Formula; Space group; Functional; Remark; Result; observed
KCu₂Cl₄F; No. 2; r2SCAN; -; volume 21.5 Å³/atom; -
Ni₃(PO₄)₂; No. 166; r²SCAN+U; -; volume 9.6 Å³/atom; Ni3(PO4)2 (P21/c): volume = 10.65 Å³/atom (diffraction)
Zr₃Nb₂Ge₃; No. 12; the RPA on formation and cohesion (on r²SCAN's orbitals); from hcp Zr; formation energy by the RPA -0.73 eV per atom; -
ZnFeInO4; P2/m; r²SCAN+U; -; net moment 0.00 μB/atom; -